Computed values

GFN1-xTB (tight binding) run on ZrWS3Se (space group P3m1) (remark: doubtful: it relaxed to a cell whose proportions differ from the given one's by over 8%) finished: elastic constant C33 = 80.04 GPa, elastic constant C44 = 8.31 GPa
GGA-PBEsol run on CsLiS (space group P63/mmc) finished: elastic constant C33 = 51.00 GPa, elastic constant C44 = 16.09 GPa, ν (Hill average) = 0.231, longitudinal sound speed in the polycrystalline material = 3.740 km/s, vt (polycrystal) = 2.212 km/s, Debye temperature derived from elastic moduli = 243.2 K
GGA-PBEsol run on PbGe3 (space group P-4m2) finished: elastic constant C33 = 76.79 GPa, elastic constant C44 = 33.58 GPa, ν (Hill average) = 0.280, longitudinal sound speed in the polycrystalline material = 3.636 km/s, vt (polycrystal) = 2.011 km/s, Debye temperature derived from elastic moduli = 222.2 K
DFT-LDA run on hexagonal diamond silicon (space group P63/mmc) finished: elastic constant C33 = 222.7 GPa, elastic constant C44 = 50.62 GPa
rev-vdW-DF2 run on SnGe (space group R-3m) finished: elastic constant C33 = 78.30 GPa, elastic constant C44 = 20.77 GPa
GGA-PBEsol run on CdZn2Te3 (space group P3m1) finished: elastic constant C33 = 86.67 GPa, elastic constant C44 = 17.05 GPa, ν (Hill average) = 0.319, longitudinal sound speed in the polycrystalline material = 3.565 km/s, vt (polycrystal) = 1.840 km/s, Debye temperature derived from elastic moduli = 197.4 K
GGA-PBEsol run on hexagonal tungsten carbide finished: elastic constant C33 = 984.0 GPa, elastic constant C44 = 320.0 GPa, Drude plasma energy ħω_p averaged over directions = 3.279 eV, intraband plasma energy for polarisation parallel to the basal plane = 3.310 eV, ωp ∥ c = 3.216 eV, (ρλ)_avg over directions = 25.14 10⁻¹⁶ Ω m² [experiment: C33 = 972 GPa (single crystal, ultrasonic pulse-echo), C44 = 328 GPa (single crystal)]
PBE+D3(BJ) run on Ti3S5Se (space group P3m1) finished: elastic constant C33 = 56.73 GPa, elastic constant C44 = 20.80 GPa, ν (Hill average) = 0.197